Formula, Symmetry, System, Functional, Remark, top zone-centre optical mode [cm⁻¹], experiment
BaZnO2, R-3m, -, PBEsol, without LO-TO splitting, 746, -
Cd3Zn2Se4Te, Cm, under 2 GPa, r2SCAN, without LO-TO splitting, 225, -
Sc2InAlN4, Pm, under uniaxial strain of -2% in the [010] direction, PBEsol, without LO-TO splitting, 672, -
Zr3S2Se4, P-3m1, -, r²SCAN+D3(BJ), without LO-TO splitting, 329, -
NbPt2, Immm, +3% uniaxial strain along [010], CHGNet 0.3.0 (machine-learned potential), without LO-TO splitting, 106, -
Mg2ZnO3, C2/m, -, r2SCAN, without LO-TO splitting, 567, -
YAg2Al3, P6/mmm, -, PBEsol, without LO-TO splitting, 431, -
CsBiIn2Br6, R3, -, r2SCAN, without LO-TO splitting, 147, -
NaInO2, P6_3/mmc, -, PBEsol, without LO-TO splitting, 509, -
PtNi2Co3, P4/mmm, -, r2SCAN, without LO-TO splitting, 262, -
SrIr2O6, P-31m, -, PBEsol, without LO-TO splitting, 633, -
In3GaAs3Sb, Pm, -, SOGGA11, without LO-TO splitting, 242, -
SrCu2Cd, R-3m, -, PBEsol, without LO-TO splitting, 200, -
MnPt5, Cmmm, -, PBEsol, without LO-TO splitting, 219, -
Ti3Zn, I4/mmm, -, PBEsol, without LO-TO splitting, 278, -
La3AgN3, P4/mmm, -, PBEsol, without LO-TO splitting, 546, -
InGa2Al3As4Sb2, Cm, "uniaxial strain ∥ [100]: +3%, transverse dimensions constant", PET-OMAD-S (machine-learned potential), without LO-TO splitting, 333, -
ordered MgS0.6Se0.4, Cm, "(001)-plane biaxial strain: +2.4%, cell clamped out of plane", PBEsol, without LO-TO splitting, 338, -
AgMgRhH6, F-43m, -, r2SCAN, without LO-TO splitting, 2018, -
In4N3Sb, P3m1, constrained to the In4N3As lattice, r2SCAN, without LO-TO splitting, 541, -
In2O3, C2/m, under uniaxial strain of -1.5% in the [100] direction, HSE06, without LO-TO splitting, 667, "unstrained In2O3 (cubic bixbyite, Ia-3): highest zone-centre phonon 636.2 cm⁻¹ (single crystal, 10 K, Raman spectroscopy)"
YRu2Ga2B, P4/mmm, -, SevenNet-l3i5 (machine-learned potential), without LO-TO splitting, 393, -
ScRu2GeP, I4mm, -, HSE06, without LO-TO splitting, 443, -
CdSnN2, I-42d, constrained to the CdGeN2 lattice, r2SCAN, without LO-TO splitting, 820, -